Simulation summary

When hexagonal TaSiC₂ [P6̄m2] is calculated with GGA-PBE, the cell volume per atom is 12.0 Å3/atom.
When rhombohedral AlBAs₂ [R3m] is calculated with GGA-PBE, the cell volume per atom is 18.7 Å3/atom.
We ran GGA-PBE on Ir and found that its cell volume per atom is 14.4 Å3/atom. Experiment gives it a volume of 14.15 Å³/atom (diffraction).
We ran r²SCAN on rhombohedral WGeC₂ [R3m] and found that its cell volume per atom is 12.5 Å3/atom.
We ran GGA-PBE on rock-salt ZrN [Fm3̄m] ((001)-plane biaxial strain: -2%) and found that its cell volume per atom is 11.8 Å3/atom. In experiments on unstrained ZrN (Fm-3m), the volume is 11.99 Å³/atom (diffraction).
When trigonal CdMgTe₂ [P3m1] is calculated with GGA-PBEsol, the cell volume per atom is 33.9 Å3/atom.
We ran PBE+D3 on GaN and found that its cell volume per atom is 12.0 Å3/atom. Measurements on it find a volume of 11.52 Å³/atom (diffraction).
When tetragonal Ga₂AlP₃ [I4̄m2] is calculated with PET-OMAD-S (machine-learned potential), the cell volume per atom is 20.2 Å3/atom.
We ran MS2 on antifluorite Ca₂Ge and found that its cell volume per atom is 30.6 Å3/atom. Experiment gives Ca2Ge (P63mc) a volume of 31.39 Å³/atom (diffraction).
We ran PET-MAD-S 1.6 (machine-learned potential) on tetragonal TiRuAgCu [I4̄m2] and found that its cell volume per atom is 14.4 Å3/atom.
We ran RPBE on InP ((001)-plane biaxial strain: +0.75%) and found that its cell volume per atom is 27.3 Å3/atom. Measurements on unstrained InP (F-43m) find a volume of 25.41 Å³/atom (diffraction).
We ran GGA-PBEsol on B2 TiRu ((001)-plane biaxial strain: +0.5%) and found that its cell volume per atom is 14.2 Å3/atom. Experimentally, unstrained TiRu (Pm-3m) has a volume of 14.42 Å³/atom (diffraction).
When zinc-blende GaSb [F-43m] is calculated with GGA-PBEsol, the cell volume per atom is 28.5 Å3/atom.
When tetragonal HfTaNb₂C₄ [P4/mmm] is calculated with GGA-PBEsol, the cell volume per atom is 11.3 Å3/atom.
When tetragonal Hf₂Au [I4/mmm] is calculated with PET-OMAD-S (machine-learned potential), the cell volume per atom is 19.8 Å3/atom. Measurements on it find a volume of 20.19 Å³/atom (diffraction).
We ran Stillinger-Weber (force field) on zinc-blende ZnS [F4̄3m] and found that its cell volume per atom is 19.7 Å3/atom. As measured, ZnS (F-43m) has a volume of 19.09 Å³/atom (diffraction).
When tetragonal LaNi₂P₂ [I4/mmm] is calculated with r²SCAN, the cell volume per atom is 15.4 Å3/atom. In experiments on it, the volume is 15.47 Å³/atom (diffraction).
When H-phase Ti₂AlN is calculated with GGA-PBEsol, the cell volume per atom is 12.9 Å3/atom.
When AgCuAl [P3m1] is calculated with AM05, the cell volume per atom is 14.5 Å3/atom.
We ran PET-OMAD-S (machine-learned potential) on antifluorite Na₂Se ((111)-plane biaxial strain: +1%) and found that its cell volume per atom is 26.3 Å3/atom. In experiments on unstrained Na2Se (Fm-3m), the volume is 26.31 Å³/atom (diffraction).
We ran GGA-PBEsol on β-LiPb and found that its cell volume per atom is 21.6 Å3/atom. Experimentally, it has a volume of 21.84 Å³/atom (diffraction).
We ran GGA-PBEsol on trigonal AlB₂N₂P [P3m1] and found that its cell volume per atom is 9.5 Å3/atom.
We ran GGA-PBEsol on cubic ScAg₂Al [Fm3̄m] and found that its cell volume per atom is 17.3 Å3/atom. Experimentally, it has a volume of 17.68 Å³/atom (diffraction).
We ran optB88-vdW on LaAgPb2 [P4/nmm] and found that its cell volume per atom is 29.0 Å3/atom.
We ran PET-OMAD-S (machine-learned potential) on full-Heusler LiPd₂Ge and found that its cell volume per atom is 13.4 Å3/atom.
When tetragonal TiRu₂Al [P4/mmm] is calculated with GGA-PBEsol, the cell volume per atom is 13.6 Å3/atom.
We ran PET-OMat-S (machine-learned potential) on orthorhombic NaLiS [Imm2] and found that its cell volume per atom is 19.9 Å3/atom.
We ran GGA-PBEsol on γ-CuI and found that its cell volume per atom is 26.0 Å3/atom. Measurements on CuI (F-43m) find a volume of 29.08 Å³/atom (diffraction).
We ran GGA-PBEsol on tetragonal InGa₃As₄ [P4̄m2] and found that its cell volume per atom is 24.0 Å3/atom.
We ran PET-MAD-S 1.6 (machine-learned potential) on trigonal SiC [P3m1] (under 5 GPa pressure) and found that its cell volume per atom is 10.1 Å3/atom. In the lab, SiC (R3m) at ambient pressure shows a volume of 10.35 Å³/atom (diffraction).
When GeSi3 [P3m1] is calculated with GFN1-xTB (tight binding), the cell volume per atom is 22.6 Å3/atom.
We ran GGA-PBE on rock-salt HfC and found that its cell volume per atom is 12.5 Å3/atom.